## SrZn3 in Pmmn
HSE06 results
remark: doubtful: it includes the strain energy of another functional's geometry
formation energy: -0.2 eV/atom

## GaRuY in P-6m2, neutral Y vacancy (VY), 36 atoms per supercell
PBEsol results
electronic DOS in a window of about ±0.4 eV centered on the Fermi energy: 0.640 states/eV per atom

## AgCuF6(11-20) slab in R-3, 5.2 Å thick film
r2SCAN results
conduction band minimum below the vacuum level: 8.7 eV

## ordered HgSe0.125Te0.875 in P-42m, Bi on the Te site (BiTe) (site 2 of 4), substituted fraction x = 1/14
LDA results
computed energy of the lowest unoccupied state relative to the highest occupied state: 0.000 eV

## W3Mo3Al2 in R32
r2SCAN results
lattice parameter a: 7.012 angstrom
c lattice constant: 8.587 angstrom

## RbKZnGe in Amm2, neutral K interstitial, 32-atom cell, from the pure elements
vdW-DF-cx results
remark: doubtful: it includes the strain energy of another functional's geometry
defect formation enthalpy ΔHf: 1.4 eV

## ZrTaCoSi2 in I-4m2, Fe substituting for Co, 1 in 5
HSE06 results
electronic DOS in a window of about ±0.4 eV centered on the Fermi energy: 0.345 states/eV per atom
spin polarization near the Fermi level: 9.08 %
total spin magnetic moment of the cell: 11.24 μB
largest single-site spin moment (m_max): 2.892 μB

## Al3CuRu2(100) slab in P4/nmm, 10.6 Å thick film
PBEsol results
surface energy: 2.0 J/m²

## Al2FeRh(110) slab in P4/mmm, 6.2 Å thick film
PBEsol results
surface energy: 2.3 J/m²

## GaGeMn in P4/nmm, Re on the Mn site (ReMn), substituted fraction x = 1/8
LDA results
remark: doubtful: it includes the strain energy of another functional's geometry
substitutional energy: -0.4 eV

## wolframite-type MgMoO4, P on the Mg site (PMg), substituted fraction x = 1/4
HSE06 results
remark: doubtful: two programs disagree under PBEsol
computed largest gap near EF: 1.700 eV
lab value: undoped MgMoO4 (C2/m): band gap 4.97 eV (single crystal, optical absorption edge)

## C2HfS2Sc3 in P3m1, neutral S vacancy (VS) (next to 6 Sc), 32 atoms per supercell
MS-PBEl results
electronic DOS in a window of about ±0.4 eV centered on the Fermi energy: 0.315 states/eV per atom